Computed values

r2SCAN+rVV10 predicts that orthorhombic Li3SbSe3 (space group Pna2_1) has an atomic volume of 22.1 Å³/atom. r2SCAN meta-GGA predicts that tetragonal LiTlMg4Zn2O8 (space group I4/mmm) has an atomic volume of 10.0 Å³/atom. r2SCAN+rVV10 gives monoclinic Os4Te3Se5 (space group Pm) an atomic volume of 20.1 Å³/atom. r2SCAN meta-GGA gives YTaN2 (space group P63/mmc) an atomic volume of 12.1 Å³/atom. HSE06+D3 gives AlSiS3 (space group Cmc21) an atomic volume of 18.3 Å³/atom. r2SCAN meta-GGA predicts that cubic niobium fluoride NbF3 (space group Pm-3m) has an atomic volume of 17.7 Å³/atom. r2SCANh gives triclinic magnesium titanium nitride Mg4TiN4 (space group P-1) an atomic volume of 11.8 Å³/atom. DFT (PBEsol) predicts that MgTi2N3 (space group C2/m) has an atomic volume of 9.4 Å³/atom. r2SCAN meta-GGA gives wurtzite AgBr an atomic volume of 30.5 Å³/atom. As measured, AgBr (Fm-3m) has a volume of 24.04 Å³/atom (diffraction). HSE06+D3 predicts that CsZnInAs2 (space group C2/m) has an atomic volume of 26.8 Å³/atom. r2SCAN meta-GGA gives Li4RhAu6Ge6 (space group Im-3m) an atomic volume of 16.8 Å³/atom. r2SCAN+rVV10 gives cubic silver copper iodide Ag7CuI8 (space group F-43m) an atomic volume of 33.5 Å³/atom.